DFT results

Task: estimate the GGA-PBEsol result for Gd3ScC (Pm-3m).
Answer: net magnetic moment μ 4.6 Bohr magnetons per atom

Task: estimate the DFT-LDA result for diiron silicide (P-3m1) (-0.5% biaxial strain parallel to (0001)).
Answer: net magnetic moment μ 0.6 Bohr magnetons per atom

Q: What does optB88-vdW give for Nb4Co3Ir5 (P2/m)?
A: The net magnetic moment μ is 0.1 Bohr magnetons per atom.

Q: What does GGA-PBEsol give for In2TiAlSb2P2 (P1)?
A: The net magnetic moment μ is 0.1 Bohr magnetons per atom.

Task: estimate the vdW-DF-cx result for Fe6Ir2RhAu3 (C2/m).
Answer: net magnetic moment μ 1.7 Bohr magnetons per atom

Task: estimate the HISS result for ZrIrCoAl (F-43m) (+2.4% biaxial strain in the (001) plane).
Answer: net magnetic moment μ 0.2 Bohr magnetons per atom

Task: estimate the HSE result for Ca2MoCuN2 (Pmmm).
Answer: net magnetic moment μ 0.5 Bohr magnetons per atom

Q: What does vdW-DF2 give for RuTiAl (I4mm)?
A: The net magnetic moment μ is 0.1 Bohr magnetons per atom.

Task: estimate the r²SCAN result for La2NiCuC (P4/mmm) (at the lattice parameters of La2NiZnC).
Answer: net magnetic moment μ 0.0 Bohr magnetons per atom

Q: What does PBEsol+SOC give for AgMnAlTe3 (Cm) (remark: not the ground state)?
A: The net magnetic moment μ is 0.8 Bohr magnetons per atom.

Task: estimate the MS-PBEl result for B19 TiAu (Pmma) (+1% biaxial strain parallel to (001)).
Answer: net magnetic moment μ 0.6 Bohr magnetons per atom

Q: What does rSCAN give for BaMo2O4 (I41/amd) (at the lattice parameters of CaMo2O4)?
A: The net magnetic moment μ is 0.0 Bohr magnetons per atom.

Q: What does DFT-LDA give for Sr6AlFeO2 (Fm-3m) (ε_[111] = -0.5%, uniaxial)?
A: The net magnetic moment μ is 0.2 Bohr magnetons per atom.

Task: estimate the PBEsol+SOC result for Mn2CoGe (F-43m) (-3% biaxial strain in the (001) plane) (remark: doubtful).
Answer: net magnetic moment μ 0.5 Bohr magnetons per atom
In experiments on unstrained Mn2CoGe (F-43m), the saturation moment per atom is 0.7475 μB (polycrystal, 5 K, SQUID).

Q: What does SCAN+rVV10 give for AcCuF6 (C2/m) (under 7.5 GPa)?
A: The net magnetic moment μ is 0.0 Bohr magnetons per atom.

Q: What does r2SCAN+D3(BJ) give for WVS3Se (P3m1) (biaxially strained by +1.5% in the (0001) plane, cell otherwise fixed)?
A: The net magnetic moment μ is 0.2 Bohr magnetons per atom.